Calculated properties

With r2SCAN, we obtain for NbPdSi (No. 189) (remark: doubtful) an e-ph resistivity at 300 K (I ∥ ab) of 287.0 μΩ·cm, a 300 K lattice-scattering resistivity along c of 203.6 μΩ·cm, an electron-phonon interaction constant lambda of 2.555 and a mean free path le of conduction electrons at 300 K of 1.041 nm. Calculations on TiW3 (No. 223) with r2SCAN yield a ΔHf of 0.1 eV atom⁻¹. With HSE06, we obtain for Au2CuSbSe4 (No. 121) (at 2 GPa) a volume per atom of 25 Å^3/atom. In the lab, unstrained BP (zinc blende, F-43m) shows a highest zone-centre phonon of 794 cm⁻¹ (300 K, Raman scattering). Calculations on BP (No. 187) (-3% uniaxial strain along [1-100]) with rVV10 (remark: without LO-TO splitting) yield a top zone-centre optical mode of 1006 cm-1. Calculations on Mg2Si (No. 225) (at 3 GPa) with PBEsol yield a minimum optical phonon frequency ω_min at the Γ point (imaginary modes negative) of 277.9 cm-1. With HSE06, we obtain for post-perovskite CaO3Pt a calculated band gap of 3.0 eV. Calculations on AgAs2Ga3Se2 (No. 115) (+2.4% biaxial strain in the (110) plane) with r2SCAN yield a calculated band gap of 0.3 eV. With LDA, we obtain for AgZn2Zr3 (No. 123) (remark: doubtful: it relaxed to a cell whose proportions differ from the given one's by over 8%) a density of states within about 0.2 eV of the Fermi energy of 0.919 states/eV per atom. Calculations on C3NZr4 (No. 65) with LDA yield a density of states within about 0.2 eV of the Fermi energy of 0.200 states/eV per atom. With rVV10, we obtain for HfS4V (No. 187) (remark: without LO-TO splitting) a top zone-centre optical mode of 373 cm-1. With PET-MAD-S 1.6 (machine-learned potential), we obtain for HfN4TaTi2 (No. 25) a minimum optical phonon frequency ω_min at the Γ point (imaginary modes negative) of 148.6 cm-1. With PBEsol, we obtain for SnGe7C4 (P3m1) (remark: without LO-TO splitting) a top zone-centre optical mode of 662 cm-1. With vdW-DF2, we obtain for CsNdO2 (R-3m) (at 4 GPa) (remark: without LO-TO splitting) a top zone-centre optical mode of 430 cm-1. Calculations on sulvanite Cu3NbS4 (P-43m) with LDA yield a calculated minimum direct band gap of 2.067 eV. Calculations on Pd2Al (I4/mmm) with r2SCAN (remark: doubtful) yield a ⟨vF⟩ of 8.125 10⁵ m/s. Calculations on GeO4Sn (No. 119) (-2.4% biaxial strain in the (001) plane) with HSE06 yield a calculated band gap of 3.3 eV. Calculations on LiTiRhPb (F-43m) with PET-OMAD-S (machine-learned potential) yield a longitudinal sound speed in the polycrystalline material of 4.307 km s⁻¹, a polycrystalline transverse sound velocity of 2.025 km s⁻¹ and a ΘD (elastic) of 270.6 K. Calculations on Al2CO (R-3m) (+3% biaxial strain in the (11-20) plane) with M06 yield a calculated minimum direct band gap of 2.264 eV. Calculations on BaO4Se (No. 141) with evGW@r2SCAN yield a calculated band gap of 8.0 eV. In the lab, NiSi (Pnma) shows a density of 5.93 g/cm³. Calculations on B20 NiSi with r2SCAN yield a lattice constant a of 4.465 Å, a density of 6.474 g/cm^3 and a mean distance to the closest neighbouring atom of 2.334 Å. Calculations on Mn8Pd (No. 139) with PBEsol yield a c33 of 415.5 GPa, a c44 of 189.4 GPa, a VRH Poisson's ratio of 0.288, a longitudinal sound speed in the polycrystalline material of 7.131 km s⁻¹, a polycrystalline transverse sound velocity of 3.890 km s⁻¹ and a ΘD (elastic) of 583.3 K. Experimentally, Br2Pb (Pnma) has a refractive index of 2.53 (white light). Calculations on Br2Pb (No. 156) with HSE06+BSE yield a refractive index n at 589 nm with electron-hole interaction of 2.476. With SevenNet-l3i5 (machine-learned potential), we obtain for B2ScW (No. 38) a bulk modulus B of 187 GPa. Calculations on As2CdSn2 (No. 166) with HSE06 yield a ΔHf of -0.1 eV atom⁻¹. With PBEsol, we obtain for Cu2Ga2HfMg (No. 164) a ρλ figure of merit for basal-plane transport of 14.10 10⁻¹⁶ Ω m², a ρ × λ parallel to the c axis of 12.15 10⁻¹⁶ Ω m², a VRH Poisson's ratio of 0.245, a longitudinal sound speed in the polycrystalline material of 4.493 km s⁻¹, a polycrystalline transverse sound velocity of 2.612 km s⁻¹ and a ΘD (elastic) of 344.6 K. With MACE-MPA-0 (machine-learned potential), we obtain for Hf2Pb (No. 63) (remark: without LO-TO splitting) a top zone-centre optical mode of 125 cm-1. Calculations on GeMg3O (No. 74) with MACE-MPA-0 (machine-learned potential) (remark: doubtful) yield a ΔHf of -1.1 eV atom⁻¹. Calculations on Fr2H2Pt (No. 139) with PBEsol yield an ε(0) of 12. With r2SCAN, we obtain for Cd3MgTe4 (No. 156) a volume per atom of 35 Å^3/atom. With SevenNet-l3i5 (machine-learned potential), we obtain for Ti4V (I4/m) a volume per atom of 16 Å^3/atom. With r2SCAN+D4, we obtain for Sr3PN (Cm) a volume per atom of 27 Å^3/atom. Calculations on Ba2O4Sn (No. 70) with SevenNet-l3i5 (machine-learned potential) yield a bulk modulus B of 63 GPa.